CrSb2 (Pnnm): calculated and measured properties

### Volume
| source | value | notes |
|---|---|---|
| r²SCAN | 23.43 Å³/atom | calculated |
| BEEF-vdW | 23.92 Å³/atom | calculated |
| BLYP | 24.94 Å³/atom | calculated |
| optB86b-vdW | 22.61 Å³/atom | calculated |
| DFT-LDA | 21.13 Å³/atom | calculated |
| HSEsol | 22.69 Å³/atom | calculated |
| AM05 | 21.8 Å³/atom | calculated |
| LAK | 25.13 Å³/atom | calculated |
| HSE | 23.54 Å³/atom | calculated |
| MS2 | 22.5 Å³/atom | calculated |
| PBE0 | 23.46 Å³/atom | calculated |
| GGA-PBE | 23.05 Å³/atom | calculated |
| r2SCANh | 23.55 Å³/atom | calculated |
| GGA-PBEsol | 21.38 Å³/atom | calculated |
| experiment | 22.59 Å³/atom | diffraction |

### Band gap
| source | value | notes |
|---|---|---|
| PBEsol+DMFT at 600 K with a fixed double counting, paramagnetic, on the r2SCAN structure | 0.00 eV | calculated |
| HSE | 0.00 eV | calculated |
| LAK | 0.00 eV | calculated |
| B3LYP | 0.00 eV | calculated |
| r²SCAN | 0.00 eV | calculated |
| r2SCAN+DMFT at 600 K with a fixed double counting, paramagnetic, on the r2SCAN structure | 0.00 eV | calculated |
| DFT-LDA | 0.00 eV | calculated |
| optB86b-vdW | 0.00 eV | calculated |
| RPBE | 0.00 eV | calculated |
| GGA-PBE | 0.00 eV | calculated |
| GGA-PBEsol | 0.06 eV | calculated |
| PBE0 | 0.00 eV | calculated |
| r2SCANh | 0.00 eV | calculated |
| r2SCAN0 | 0.00 eV | calculated |
| experiment | 0.1 eV | single crystal, activated resistivity |
| experiment | 0.14 eV | marcasite/loellingite type, 200 to 260 K, thermal gap, from slope Eg/2kT, resistivity vs temperature |
| experiment | 0.16 eV | 300 to 550 K, thermal gap, resistivity versus temperature |
| experiment | 0.07 eV | marcasite |

### Debye temperature
| source | value | notes |
|---|---|---|
| PBE0 | 291 K | calculated |
| HSE | 284 K | calculated |
| HSEsol | 297 K | calculated |
| SCAN | 292 K | calculated |
| MS2 | 307 K | calculated |
| GGA-PBEsol | 308 K | calculated |
| B3LYP | 272 K | calculated |
| LAK | 273 K | calculated |
| r2SCAN+D4 | 299 K | calculated |
| GGA-PBE | 293 K | calculated |
| r²SCAN | 293 K | calculated |
| r2SCAN+rVV10 | 299 K | calculated |
| vdW-DF2 | 263 K | calculated |
| DFT-LDA | 318 K | calculated |
| experiment | 281 K | orthorhombic marcasite, single crystal, calorimetric, heat capacity |
| experiment | 290 K | marcasite/loellingite type, 90 K, calorimetric, maximum of the temperature-dependent Debye temperature |
| experiment | 291.1 K | single crystal, calorimetric, T^3 fit of low-temperature heat capacity |